Simulation summary

With LDA, we obtain for W<sub>2</sub>CrSe<sub>4</sub>Te<sub>2</sub> (P3m1, #156) (-3.6% uniaxial strain along [0001], other dimensions held) (remark: not the ground state; doubtful) a calculated E<sub>g</sub>^dir of 0.670 eV.

Calculations on 2H-VSe2 (P63/mmc) with r²SCAN+rVV10 yield a largest on-site spin moment of 1.128 μB.

With PET-OMat-S (machine-learned potential), we obtain for Y<sub>2</sub>RuNi<sub>3</sub> (R-3m, #166) (remark: without LO-TO splitting) a highest Γ-point phonon frequency of 252 cm^-1.

With PBEsol+DMFT, we obtain for IrRh (R-3m, #166) a maximum long-time d-shell magnetic moment in the paramagnetic phase of 0.107 μB, a largest equal-time local magnetic moment of any d shell of 1.287 μB and a QP mass enhancement of 1.101.

With r2SCAN, we obtain for Ga4AlAs5 (I-4) a conduction-band effective mass of 0.07 m0.

With HSEsol, we obtain for Sr<sub>2</sub>IrRuFe<sub>2</sub>Pb<sub>4</sub> (C222, #21) a net spin moment of 0.68 μB/atom.

Calculations on LaPbSbO<sub>6</sub> (P312, #149) with evGW0@PBEsol yield a calculated E<sub>g</sub>^dir of 3.955 eV.

With PBEsol, we obtain for WPt (P4/nmm) an elastic constant C<sub>13</sub> of 219.6 GPa, an elastic constant C<sub>33</sub> of 454.4 GPa, an elastic constant C<sub>44</sub> of 84.77 GPa, a polarization-averaged intraband plasma energy of 6.091 eV, a Drude plasma frequency for light polarized in the basal plane of 6.946 eV and a Drude ħω_p (c-axis component) of 3.847 eV.

Calculations on lanthanum scandate (LaScO<sub>3</sub>) (P-6m2, #187) (on the lattice of LaYO3) with SOGGA yield a calculated energy band gap of 1.44 eV. When unstrained LaScO3 (Pnma) is measured, the band gap is 6.0 eV (onset of optical conductivity).

Calculations on Ta<sub>2</sub>CrMn<sub>2</sub>Re (C2/m, #12) with r2SCAN (remark: doubtful) yield a lowest optical-branch frequency at the BZ center (negative for an imaginary mode) of 113.3 cm^-1.

With WC, we obtain for NbFe<sub>4</sub>Pd (F-43m, #216) a net spin moment of 1.18 μB/atom.

With LDA, we obtain for NaBrCl<sub>2</sub> (R-3m, #166) (remark: doubtful: the cell is unstable against strain in DFT) an elastic constant C<sub>11</sub> of 17.45 GPa, an elastic constant C<sub>12</sub> of 33.43 GPa, an elastic constant C<sub>13</sub> of 14.49 GPa, an elastic constant C<sub>33</sub> of 21.92 GPa and an elastic constant C<sub>44</sub> of 11.85 GPa.

Calculations on La4Ga2Si5Ge (C2) with SevenNet-0 (machine-learned potential) yield a volume per atom of 22.5 A^3/atom.

Calculations on Zr8Pd (I4/mmm) with r2SCAN yield an elastic constant C<sub>33</sub> of 130.7 GPa, an elastic constant C<sub>44</sub> of 29.86 GPa, a Poisson's ratio (Voigt–Reuss–Hill average) of 0.411, an isotropic aggregate V<sub>P</sub> of 4.192 km/s, a transverse acoustic velocity v<sub>T</sub> in polycrystalline form of 1.630 km/s and a θ<sub>D</sub> from the mean sound velocity of 196.8 K.

Calculations on Zr<sub>2</sub>PtSi<sub>2</sub> (P4/mbm, #127) with LDA yield a N(E) within ~0.2 eV of E<sub>F</sub> of 0.488 states/eV per atom.

Calculations on Sc<sub>2</sub>GaAlN<sub>4</sub> (P3m1, #156) with r2SCAN yield a lowest optical-branch frequency at the BZ center (negative for an imaginary mode) of 104.2 cm^-1.

Calculations on SrPdMnSiGe (C2, #5) with HSE06 (remark: doubtful) yield a mixing enthalpy with respect to I-4m2 SrPdMnGe<sub>2</sub> and I-4m2 SrPdMnSi<sub>2</sub> of -0.056 meV atom⁻¹.

Calculations on InSbF<sub>6</sub> (C2/m, #12) (+0.75% shear strain between [100] and [010]) with r2SCAN (remark: doubtful: the cell may not be fully relaxed) yield a lowest optical-branch frequency at the BZ center (negative for an imaginary mode) of -25.73 cm^-1.

With PET-OMat-S (machine-learned potential), we obtain for Al<sub>3</sub>BP<sub>3</sub>As (Pmm2, #25) a volume per atom of 19.0 A^3/atom.

With LDA, we obtain for Pb2TeI2 (R-3m) a conduction-band effective mass of 0.20 m0.

Calculations on Rh<sub>2</sub>Ni<sub>4</sub>In<sub>2</sub>BC (I4/mmm, #139) with SOGGA11 yield a volume per atom of 13.1 A^3/atom.

Calculations on PtPdAgGa (P4mm, #99) with PBEsol yield a room-temperature resistivity of 4.6 micro-ohm cm.

With LDA, we obtain for yttrium niobate (YNbO<sub>4</sub>) (C2/m, #12) a volume per atom of 14.8 A^3/atom. Experimentally, YNbO4 (C2/c) has a volume of 12.36 Å³/atom (diffraction).

Calculations on cubic BZO (Pm-3m, #221) (+3% shear strain between [110] and [001]) with PBEsol (remark: without LO-TO splitting) yield a highest Γ-point phonon frequency of 511 cm^-1. Measurements on unstrained BaZrO3 (cubic perovskite, Pm-3m) find a highest zone-centre phonon of 516 cm⁻¹ (single crystal, infrared reflectivity with Kramers-Kronig analysis).